First-principles data

## hexagonal VNaSb$_{2}$ (space group No. 187)
DFT-PBEsol results
volume: 23.2 Å³ per atom

## tetragonal ordered Ta$_{0.5}$Nb$_{2.5}$Te$_{2}$ (space group No. 123)
r²SCAN+rVV10 results
volume: 22.5 Å³ per atom

## orthorhombic SnZnMo$_{2}$Nb$_{4}$ (space group No. 47)
DFT (r2SCAN) results
volume: 17.2 Å³ per atom

## orthorhombic NbO$_{2}$F (niobium dioxyfluoride) (space group No. 28)
DFT (r2SCAN) results
volume: 15.1 Å³ per atom

## tetragonal ZnIrFe$_{2}$ (space group No. 123)
DFT (r2SCAN) results
volume: 13.0 Å³ per atom

## gamma-SnF2 (space group P41212)
rev-vdW-DF2 results
volume: 18.1 Å³ per atom
lab value: SnF2 (P212121): volume 18.11 Å³/atom (diffraction)

## TaAs (space group I41md)
DFT (r2SCAN) results
volume: 17.4 Å³ per atom

## tetragonal OsZr$_{2}$N$_{2}$ (space group No. 139)
DFT (r2SCAN) results
volume: 12.6 Å³ per atom

## trigonal NiMoP$_{8}$ (space group No. 163)
DFT (r2SCAN) results
volume: 14.8 Å³ per atom
lab value: volume 14.63 Å³/atom (diffraction)

## rhombohedral BiNaTe$_{2}$ (space group No. 166)
hybrid DFT (HSE06) results
volume: 32.8 Å³ per atom

## LaB2C2 (space group P4/mbm)
r²SCAN+rVV10 results
volume: 11.6 Å³ per atom
lab value: volume 11.55 Å³/atom (diffraction)

## orthorhombic IrMg$_{2}$B$_{2}$ (space group No. 71)
DFT (r2SCAN) results
volume: 12.1 Å³ per atom

## Na3OBr (space group Pm-3m)
r²SCAN+rVV10 results
volume: 18.4 Å³ per atom

## hexagonal NbBiSe$_{2}$ (space group No. 194)
DFT (r2SCAN) results
volume: 24.4 Å³ per atom

## hexagonal VScC$_{2}$ (space group No. 187)
DFT (LDA) results
volume: 10.2 Å³ per atom

## trigonal InPtNiSb (space group No. 156)
DFT (r2SCAN) results
volume: 18.7 Å³ per atom